Calculated properties

Measurements on MgZnO2 (alloy, P63mc) find a band gap of 4.5 eV (film).
Q: What does PBEsol+U+D3 give for MgZnO2 (Cm)?
A: The theoretical largest Eg near the Fermi energy is 1.909 eV and the theoretical HOMO-LUMO energy gap ΔEHL is 1.909 eV.

Task: estimate the WC result for the (001) rutile VO₂ surface (No. 136) (6.8 Å film).
Answer: density of states within about 0.2 eV of the Fermi energy 0.678 states/eV per atom

Task: estimate the PBEsol result for AlVC₂ (No. 186) (remark: doubtful).
Answer: ⟨ε∞⟩ 18.46

Q: What does AM05 give for the (100) surface of PtNiGeSi (P21) (9.7 Å film) (remark: doubtful: it includes the strain energy of another functional's geometry)?
A: The surface energy γ is 0.95 J/m2.

Task: estimate the MS2 result for I substituting for Cl (next to 4 Cs and 2 Rb) in CsRbCl2 (P4/mmm) (1 in 16).
Answer: theoretical largest Eg near the Fermi energy 4.803 eV and theoretical HOMO-LUMO energy gap ΔEHL 4.803 eV

Q: What does PBE give for the (11-20) surface of NbSiC2 (P63mc) (4.8 Å film)?
A: The average nearest-neighbour interatomic distance is 1.884 Å, the film thickness measured between the outermost atomic centers is 3.325 Å and the minimum atomic pair distance r_min is 1.798 Å.

Task: estimate the PBEsol result for the (112̄0) MoRu surface (No. 187) (5.5 Å film).
Answer: surface energy γ 3.02 J/m2

Task: estimate the LDA result for an isolated sheet of PbSn₃O₄ (No. 25) (1 layer).
Answer: cleavage energy 0.48 J/m2

Task: estimate the MACE-MPA-0 (machine-learned potential) result for the (100) TiWO₅ surface (No. 31) (7.6 Å film).
Answer: surface energy γ 0.49 J/m2

Task: estimate the PBEsol result for the (101̄0) hexagonal CdTe surface (No. 186) (15.7 Å film) (remark: doubtful: it includes the strain energy of another functional's geometry).
Answer: surface energy γ 0.23 J/m2

Task: estimate the LDA result for Al₂CS (No. 160) (remark: doubtful: it includes the strain energy of another functional's geometry).
Answer: formation energy per atom -0.51 eV per atom

Q: What does PBE+D3(BJ) give for BiAsSe2Te (R3m)?
A: The volume is 26.6 Å³/atom.

Q: What does r2SCAN give for the (001) Ag₂In₅ surface (No. 12) (14.2 Å film)?
A: The density of states within about 0.2 eV of the Fermi energy is 0.407 states/eV per atom.

Task: estimate the PBEsol result for La₃In₄I (No. 140).
Answer: formation energy per atom -0.81 eV per atom

When OsS2 (Pa-3) is measured, the formation enthalpy is -146.9 kJ/mol (298 K).
Task: estimate the r2SCAN result for pyrite-type OsS2 (Pa-3) (remark: doubtful).
Answer: formation energy per atom -0.50 eV per atom

Q: What does LDA give for the (110) HfTi₂Fe surface (No. 123) (8.4 Å film) (remark: doubtful)?
A: The work function Φ is 4.31 eV.